First-principles data

Q: What does r²SCAN give for PbTiO3 (lead titanate) (#11) (-3% equibiaxial strain in (100)) (remark: without LO-TO splitting)?
A: The top zone-centre optical mode is 815 cm^-1.
As measured, unstrained PbTiO3 (tetragonal perovskite, P4mm) has a highest zone-centre phonon of 626.8 cm⁻¹ (ceramic, 300 K, unpolarised Raman).

Q: What does GGA-PBEsol give for BaZnGa (C2/m) (remark: without LO-TO splitting)?
A: The top zone-centre optical mode is 166 cm^-1.

Task: estimate the r2SCAN+D3(BJ) result for LuH2I (#166) (remark: without LO-TO splitting).
Answer: top zone-centre optical mode 1236 cm^-1

Q: What does AM05 give for Au2AgZn (P4/mmm) (at 12 GPa) (remark: without LO-TO splitting)?
A: The top zone-centre optical mode is 214 cm^-1.

Task: estimate the HSE result for ilmenite-type ZnSnO3 (R-3) (+3.6% uniaxial strain along [0001], other dimensions held) (remark: without LO-TO splitting).
Answer: top zone-centre optical mode 625 cm^-1

Q: What does GGA-PBEsol give for B2NP (#31) (under 6 GPa) (remark: without LO-TO splitting)?
A: The top zone-centre optical mode is 1023 cm^-1.

Task: estimate the r²SCAN result for Cu2ZnSnSe4 (I-42m) (-2.4% uniaxial strain along [110], other dimensions held) (remark: without LO-TO splitting).
Answer: top zone-centre optical mode 236 cm^-1
When unstrained Cu2ZnSnSe4 (I-4) is measured, the highest zone-centre phonon is 236 cm⁻¹ (powder, Raman).

Task: estimate the PET-OMAD-S+D3(BJ) (machine-learned potential) result for the potassium lithium arsenide KLi2As (#166) (remark: without LO-TO splitting).
Answer: top zone-centre optical mode 440 cm^-1

Task: estimate the r²SCAN result for the gallium aluminum indium nitride Ga2AlIn2N5 (#160) (remark: without LO-TO splitting).
Answer: top zone-centre optical mode 797 cm^-1

Q: What does r2SCAN+D3(BJ) give for AgH4WNS4 (#82) (remark: without LO-TO splitting)?
A: The top zone-centre optical mode is 3376 cm^-1.

Q: What does GGA-PBEsol give for BaO (P42/mnm) (remark: without LO-TO splitting)?
A: The top zone-centre optical mode is 386 cm^-1.
Measurements on BaO (Fm-3m) find a highest zone-centre phonon of 146 cm⁻¹ (infrared TO mode).

Task: estimate the HSE result for MgCd4SeTe4 (#44) (remark: without LO-TO splitting).
Answer: top zone-centre optical mode 267 cm^-1